Calculated properties

We ran PBEsol on geikielite (MgTiO3) (R-3) (remark: without LO-TO splitting) and found that its maximum zone-center phonon frequency (no LO-TO splitting) is 702 cm-1. When MgTiO3 (R-3) is measured, the highest zone-centre phonon is 714 cm⁻¹ (powder, 293 K, Raman spectroscopy).
We ran r2SCAN+D3(BJ) on GaSeF (R3m) (at 6 GPa) and found that its computed band gap E_g is 3.28 eV.
We ran BLYP on SrZnGa (Imm2) (remark: doubtful: it includes the strain energy of another functional's geometry) and found that its ΔH_f is -0.42 eV atom⁻¹.
We ran r2SCAN+D4 on tetragonal Li2AlBSe4 (#82) (remark: without LO-TO splitting) and found that its maximum zone-center phonon frequency (no LO-TO splitting) is 560 cm-1.
We ran CHGNet 0.3.0 (machine-learned potential) on monoclinic Ga3P2Sb (#8) (remark: without LO-TO splitting) and found that its maximum zone-center phonon frequency (no LO-TO splitting) is 259 cm-1. In the lab, Ga3P2Sb (alloy, F-43m) shows a highest zone-centre phonon of 335 cm⁻¹ (film, Raman scattering).
When CdSe (Fm-3m) (at 0.5 GPa) is calculated with HSE06 (remark: doubtful), the computed direct band gap is 1.853 eV. Measurements on CdSe (P63mc) at ambient pressure find a band gap of 1.7 eV (bulk).
When 1T-titanium diselenide (uniaxial strain ∥ [1-100]: -2.4%) is calculated with LDA, the density of electronic states g(E) within roughly 0.2 eV on either side of the Fermi level is 0.344 states/eV per atom, the avg. Fermi velocity v_F is 4.624 10⁵ m/s, the ΔE vs. the undeformed cell is 4.207 meV/atom and the σ (uniaxial, tension positive) is -2.742 GPa.
When orthorhombic Ga2Al2As3Sb (#42) is calculated with HISS, the reciprocal of the direction-averaged inverse hole effective mass is 0.199 m₀.
We ran r2SCAN on monoclinic TiTaAl2 (#10) (remark: doubtful: it includes the strain energy of another functional's geometry) and found that its ΔH_f is -0.15 eV atom⁻¹.
We ran PET-OMAD-S (machine-learned potential) on monoclinic InGaAl2N4 (#8) and found that its G_VRH is 85.66 GPa, its Hill Young's modulus E_H is 220.8 GPa, its Poisson's ratio (Voigt–Reuss–Hill average) is 0.289, its Vickers hardness (empirical model) is 12.94 GPa, its longitudinal sound speed in the polycrystalline material is 7.490 km s⁻¹ and its shear sound speed (polycrystalline) is 4.083 km s⁻¹.
When orthorhombic BaHN (#62) is calculated with r2SCAN+D3(BJ), the electron effective mass is 0.59 m₀.
We ran HSE06 on orthorhombic Sc2Y3AlN6 (#65) and found that its computed band gap E_g is 1.18 eV.
We ran PBEsol on trigonal GaSiIO6 (#149) (remark: without LO-TO splitting) and found that its maximum zone-center phonon frequency (no LO-TO splitting) is 689 cm-1.
When GaBNAs (P-6m2) (-1% biaxial strain in the (0001) plane) is calculated with LC-ωPBE, the computed direct band gap is 4.316 eV.
When monoclinic Na4AuIBrCl (#10) is calculated with r2SCAN, the low-frequency dielectric constant is 7.2.
We ran MACE-MPA-0 (machine-learned potential) on orthorhombic MoNbAl6 (#65) and found that its ΔH_f is -0.36 eV atom⁻¹.